rev-vdW-DF2 gives BiTeS in #12 (remark: without LO-TO splitting) a highest phonon wavenumber at q = 0 (without LO–TO splitting) of 187 1/cm. r2SCAN gives the cobalt platinum fluoride CoPtF₆ in #148 (remark: without LO-TO splitting) a highest phonon wavenumber at q = 0 (without LO–TO splitting) of 558 1/cm. r2SCAN+rVV10 gives GeAs₄STe₆ in #164 (remark: without LO-TO splitting) a highest phonon wavenumber at q = 0 (without LO–TO splitting) of 237 1/cm. SevenNet-0 (machine-learned potential) predicts that Ca₄Rh₂NiPdZn₂ in #8 has a B0 of 68 GPa. rev-vdW-DF2 gives O in Cmcm (remark: without LO-TO splitting) a highest phonon wavenumber at q = 0 (without LO–TO splitting) of 1545 1/cm. PBEsol gives the barium lutetium oxide Ba₂Lu₂O₅ in #123 ((001) in-plane biaxial strain of -3%) a volume per atom of 16.3 Å^3/atom. In experiments on NbRhSn (F-43m), the volume is 19.21 Å³/atom (diffraction). SevenNet-l3i5+D3(BJ) (machine-learned potential) gives half-Heusler NbRhSn a volume per atom of 19.5 Å^3/atom. r2SCAN predicts that delafossite AgAlO₂ in #166 (12 GPa) (remark: doubtful: two programs disagree under PBEsol) has a linear expansion coefficient α∥c at 300 K of -0.920 ×10⁻⁶ K⁻¹. In the lab, CH5NO2 (Pc) shows a = 3.775, b = 4.674, c = 9.095 Å (single crystal, 200 K, single-crystal X-ray diffraction, on the paper's own axes). r2SCAN+D3(BJ) predicts that CH5NO2 in Pc (at 2 GPa) has a cell parameter a of 3.418 Å, a b-axis length of 4.557 Å, a lattice constant c of 8.877 Å, a crystallographic density Dx of 1.515 g cm⁻³, an average nearest-neighbor distance ⟨dNN⟩ of 1.099 Å and a smallest first-neighbour distance of carbon of 1.106 Å. HSE06+D3 gives AtCl3 in Cmc21 (+3.6% shear strain between [100] and [001]) (remark: doubtful: it relaxed to a cell whose proportions differ from the given one's by over 8%) a theoretical energy gap of 2.49 eV. HSE06 predicts that Ba₅SrS₂Se₄ in #12 has a volume per atom of 34.3 Å^3/atom. PBEsol predicts that the zirconium titanium nickel silicide ZrTi₂Ni₃Si₃ in #156 ((0001) in-plane biaxial strain of +1.5%) has a ΔE vs. the undeformed cell of 6.536 meV/atom and a mean in-plane stress (negative in compression) of 4.672 GPa.